Computed values

RuMnAl₂ in P4/mmm by DFT-PBEsol => density of states N(E) averaged over approximately EF ± 0.2 eV 0.591 states/eV per atom, average band velocity magnitude at EF 3.635 10⁵ m/s, spin polarisation near the Fermi level -49.74 %, highest spin magnetic moment among all atomic sites 2.290 μB
BaSrAl₈ in Cmmm by PBE+D3(BJ) (remark: doubtful: it includes the strain energy of another functional's geometry) => enthalpy of formation -0.2 eV atom⁻¹
TaSiCSn in Pmm2 by DFT-PBE => ρ_calc 8.263 g/cc, mean nearest-neighbour distance 2.145 Å, lattice parameter along the a axis 2.992 Å, cell parameter along the b axis 3.109 Å, cell parameter along the c axis 7.341 Å, mean distance d_avg of the 2 nearest atoms from the Ta site 2.707 Å
TiSiC2 in P3m1 by DFT-PBEsol (remark: doubtful) => direction-averaged hole mass mh (harmonic mean) 1.296 mₑ
nickel monosilicide (NiSi) in Pmmn, biaxially strained by +2.4% in the (010) plane by DFT-PBEsol (remark: without LO-TO splitting) => highest Γ-point phonon frequency 385 1/cm [expt.: NiSi (Pnma): highest zone-centre phonon 398 cm⁻¹ (film, Raman scattering at room temperature)]
MgAgCu in Imma, uniaxial [010] strain of +2% by DFT-PBEsol => density of states N(E) averaged over approximately EF ± 0.2 eV 0.380 states/eV per atom, strain energy 1.402 meV per atom, stress along the uniaxial loading direction (positive for tension) 1.487 GPa
stishovite (silicon(IV) oxide) in P4₂/mnm by vdW-DF-C09 => volume per atom 8 Å^3/atom [expt.: volume 7.75 Å³/atom (diffraction)]
CsRbNaScF₆ in P4₂/mmc by PBE0 (remark: doubtful: it includes the strain energy of another functional's geometry) => relative energy vs. F4̄3m ordering -1.053 meV per atom